DFT results

r2SCAN predicts that LuH2Se2Cl (P21/m, #11) (remark: without LO-TO splitting) has a maximum zone-center phonon frequency (no LO-TO splitting) of 2395 cm^-1.
CAM-B3LYP gives InTiLa2O6 (R-3, #148) (remark: without LO-TO splitting) a maximum zone-center phonon frequency (no LO-TO splitting) of 699 cm^-1.
MACE-MPA-0 (machine-learned potential) predicts that Ca2LiSbO (P4/mmm, #123) (remark: without LO-TO splitting) has a maximum zone-center phonon frequency (no LO-TO splitting) of 311 cm^-1.
PBEsol predicts that Zn2ScHf (Fm-3m, #225) (remark: without LO-TO splitting) has a maximum zone-center phonon frequency (no LO-TO splitting) of 228 cm^-1.
r2SCAN predicts that SnPb3S4 (C2/m, #12) ((001) biaxial strain, ε = +0.75%) (remark: without LO-TO splitting) has a maximum zone-center phonon frequency (no LO-TO splitting) of 232 cm^-1.
r2SCAN gives HfSi2C3 (P3m1) (remark: without LO-TO splitting) a maximum zone-center phonon frequency (no LO-TO splitting) of 905 cm^-1.
PET-MAD-S 1.6+D3(BJ) (machine-learned potential) gives Bi2OS2 (P4/nmm, #129) (+3% (001) biaxial strain, out-of-plane dimension fixed) (remark: without LO-TO splitting) a maximum zone-center phonon frequency (no LO-TO splitting) of 450 cm^-1.
HSE06 predicts that Re2TaTi (Pmmm, #47) (remark: without LO-TO splitting) has a maximum zone-center phonon frequency (no LO-TO splitting) of 349 cm^-1.
rev-vdW-DF2 gives beta-HgS (F-43m) (remark: without LO-TO splitting) a maximum zone-center phonon frequency (no LO-TO splitting) of 163 cm^-1. Experimentally, HgS (F-43m) has a highest zone-centre phonon of 177 cm⁻¹ (film, optical spectra).
HISS gives Zn2NiCo (P4/mmm, #123) (remark: without LO-TO splitting) a maximum zone-center phonon frequency (no LO-TO splitting) of 247 cm^-1.
PBEsol predicts that Fr2ScInI6 (Fm-3m) (on the lattice of Fr2YInI6) (remark: without LO-TO splitting) has a maximum zone-center phonon frequency (no LO-TO splitting) of 185 cm^-1.
CHGNet 0.3.0 (machine-learned potential) gives V2InLuO8 (I-4m2, #119) (remark: without LO-TO splitting) a maximum zone-center phonon frequency (no LO-TO splitting) of 875 cm^-1.
BLYP predicts that AuGeAs2 (C2/m) (remark: without LO-TO splitting) has a maximum zone-center phonon frequency (no LO-TO splitting) of 235 cm^-1.
PBEsol gives MoAlSi (Fdd2) (remark: without LO-TO splitting) a maximum zone-center phonon frequency (no LO-TO splitting) of 445 cm^-1.
Stillinger-Weber (force field) predicts that HgCd4S3Te2 (R3m, #160) (remark: without LO-TO splitting) has a maximum zone-center phonon frequency (no LO-TO splitting) of 353 cm^-1.
PBEsol gives V3C2 (R-3c, #167) (remark: without LO-TO splitting) a maximum zone-center phonon frequency (no LO-TO splitting) of 730 cm^-1.
rVV10 predicts that Zr2PbGeS6Se2 (Cm) (at 4.5 GPa) (remark: without LO-TO splitting) has a maximum zone-center phonon frequency (no LO-TO splitting) of 494 cm^-1.
HSE06 predicts that CuAgSr2S4 (C2/m, #12) (remark: without LO-TO splitting) has a maximum zone-center phonon frequency (no LO-TO splitting) of 318 cm^-1.
PET-OMat-S (machine-learned potential) gives TaHf5 (P-62m, #189) (remark: without LO-TO splitting) a maximum zone-center phonon frequency (no LO-TO splitting) of 141 cm^-1.
PBEsol gives Ga3AlPBi3 (Pmm2, #25) (remark: without LO-TO splitting) a maximum zone-center phonon frequency (no LO-TO splitting) of 344 cm^-1.
PET-OMAD-S (machine-learned potential) predicts that ZrLuGe4 (Pm, #6) (remark: without LO-TO splitting) has a maximum zone-center phonon frequency (no LO-TO splitting) of 243 cm^-1.
r2SCAN gives Mg5SSe4 (I4/mmm) (remark: without LO-TO splitting) a maximum zone-center phonon frequency (no LO-TO splitting) of 324 cm^-1.
PBEsol predicts that Rh3BaB2 (P6/mmm, #191) (remark: without LO-TO splitting) has a maximum zone-center phonon frequency (no LO-TO splitting) of 551 cm^-1.
AM05 predicts that KLi2Sb (Fm-3m) (remark: without LO-TO splitting) has a maximum zone-center phonon frequency (no LO-TO splitting) of 246 cm^-1.